According to optPBE-vdW, cubic PdAl₂ [Fm3̄m] has a volume of 17.6 Å³/atom. At the LDA level, cubic BaSrSn [F4̄3m] shows a lowest optical phonon at the zone centre (negative if imaginary) of 95.37 cm⁻¹. According to WC, Ba3MgTe4 [Pm-3m] (remark: doubtful: it includes the strain energy of another functional's geometry) has an energy of mixing from BaTe and MgTe in the Fm-3m structure of 143.1 meV/atom. According to HSE06, cubic VCu₃ [Fm3̄m] (remark: without LO-TO splitting) has a highest zone-center phonon of 263 cm-1. According to r2SCAN+D3(BJ), rhombohedral PtN₂O₂ [R3̄m] (at 2 GPa) (remark: without LO-TO splitting) has a highest zone-center phonon of 2424 cm-1. At the r2SCAN level, rhombohedral GeSi₃ [R3m] shows a lattice constant a of 3.885 Å, a lattice constant c of 19.03 Å, a density of 3.143 g/cm³ and a mean distance to the nearest neighbour of 2.366 Å. According to HSE06, YHfAg4 [Cmmm] (remark: doubtful: it includes the strain energy of another functional's geometry) has a formation energy of -0.14 eV/atom. At the N12 level, RbCaIrH6 [F-43m] shows a computed band gap of 3.10 eV. At the PET-OMAD-S+D3(BJ) (machine-learned potential) level, monoclinic LiScI₄ [P2/m] shows a lowest optical phonon at the zone centre (negative if imaginary) of 54.08 cm⁻¹. According to HSE06, orthorhombic TaNb₃Ni₂ [Amm2] has a computed band gap of 0.00 eV. According to LDA, rhombohedral ZnSnF₆ (zinc hexafluorostannate) [R3̄] (-1.5% biaxial strain in the (0001) plane) has a computed smallest direct gap of 3.757 eV. At the LDA level, tetragonal TiNbMoAl [P4mm] shows a density of states within about 0.2 eV of the Fermi level of 0.463 states/eV per atom and a mean Fermi velocity of 3.140 10⁵ m/s. At the WC level, CaAgGa3 [I-4m2] shows a density of states within about 0.2 eV of the Fermi level of 0.341 states/eV per atom. At the r2SCAN level, orthorhombic V₂Pt [Fmmm] (on the lattice of V2Ni) (remark: without LO-TO splitting) shows a highest zone-center phonon of 378 cm-1. At the LDA level, orthorhombic Y₄OS₃ [Cmmm] shows a formation energy of -2.44 eV/atom. At the PBEsol level, monoclinic NaAgGa₂S₂Te₂ [C2] (on the lattice of NaAgAl2S2Te2) shows a lowest optical phonon at the zone centre (negative if imaginary) of 39.07 cm⁻¹. At the MS-PBEl level, cristobalite-type AlPO4 [I-4] (-1% biaxial strain in the (001) plane) shows a computed band gap of 6.38 eV. Measurements on unstrained AlPO4 (phase not stated) find an optical gap of 8.1 eV. At the r2SCAN+rVV10 level, KLi2Cu3P2 [R-3m] (remark: doubtful: the gap is so narrow that the bands may be inverted) shows an electron effective mass of 0.08 m_e. According to SevenNet-l3i5+D3(BJ) (machine-learned potential), InGa3Al2P4As2 [Cm] has a longitudinal speed of sound in a polycrystal of 5.374 km/s, a transverse speed of sound in a polycrystal of 2.905 km/s and an elastic Debye temperature of 345.8 K. According to HSE06, triclinic K₂SeSO₅ [P1] has a volume of 19.7 Å³/atom. At the PBEsol level, tetragonal K₂BaTa₂O₇ [I4/mmm] (at 16 GPa) shows a lowest optical phonon at the zone centre (negative if imaginary) of 73.34 cm⁻¹. At the PBEsol level, hexagonal V₂CGe [P6₃/mmc] shows a resistivity from phonons at 300 K (in the basal plane) of 20.45 μΩ cm, a resistivity from phonons at 300 K (along c) of 29.11 μΩ cm, an electron-phonon coupling constant λ of 0.443 and an electrons' mean free path at 300 K of 4.914 nm. Experiment gives it a resistivity of 21 μΩ cm (295 K). At the HSE06 level, monoclinic In₄AlAs₃Sb₂ [Cm] shows a computed band gap of 0.41 eV. According to HSE06, orthorhombic Ca₂PbSb₂ [Immm] (remark: without LO-TO splitting) has a highest zone-center phonon of 187 cm-1.